## TaAs in I41md, (100) surface, 8.6 Å film
SCAN results
computed VBM–CBM gap: 0.0 eV

## K₄HgAsP in R3m, no. 160
AM05 results
computed VBM–CBM gap: 1.0 eV

## Al₂NP in P3m1, no. 156, (112̄0) surface, 6.9 Å thick film
LDA results
computed VBM–CBM gap: 1.5 eV

## YAl2Si2 in P-3m1, (11-20) surface, 4.2 Å film
r2SCAN+SOC results
computed VBM–CBM gap: 0.0 eV
observed: bulk YAl2Si2 (CaAl2Si2 type, P-3m1): band gap 0 eV (a metal, no gap)

## CsCl-type SiRu in Pm3̄m, no. 221, (110) surface, 4.1 Å thick film
RPBE results
computed VBM–CBM gap: 0.0 eV
observed: bulk SiRu (P213): band gap 0.31 eV (activated resistivity)

## NbRh in P4/mmm, no. 123, (110) surface, 6.0 Å thick film
optB88-vdW results
computed VBM–CBM gap: 0.0 eV
observed: bulk NbRh (L1_0, P4/mmm): band gap 0 eV (a metal, no gap)

## γ-TiCu in P4/nmm, no. 129, (100) surface, 4.6 Å thick film
PBEsol results
computed VBM–CBM gap: 0.0 eV

## BaSrHfTiO₆ in Pmm2, no. 25
PBEsol results
computed VBM–CBM gap: 2.6 eV

## C3Si5 in R3m, (11-20) surface, 7.9 Å film
r²SCAN results
computed VBM–CBM gap: 0.0 eV

## HfSiO4 in I41/amd, (110) surface, 9.4 Å film
r²SCAN results
computed VBM–CBM gap: 5.1 eV
observed: bulk HfSiO4 (amorphous): band gap 6.0 eV

## Co₆NiPtSi₈ in R3, no. 146
PBE results
computed VBM–CBM gap: 0.0 eV

## KBiS₂ (potassium bismuth sulfide), (11-20) film, thickness t ≈ 10 Å
PBEsol results
computed VBM–CBM gap: 1.2 eV

## α-cristobalite SiO2 in P41212
rSCAN results
computed VBM–CBM gap: 6.3 eV
observed: SiO2 (phase not stated): band gap 9.0 eV (300 K)

## KAgBr₂ in P3̄m1, no. 164
HSE06@PBE results
computed VBM–CBM gap: 3.6 eV

## Bi₃SbTeSe₅, sheet
PBEsol results
computed VBM–CBM gap: 0.7 eV

## polar orthorhombic zirconia, (100) surface, 5.3 Å thick film
HSE06@PBE results
computed VBM–CBM gap: 5.6 eV
observed: bulk ZrO2 (P21/c): band gap 5.5 eV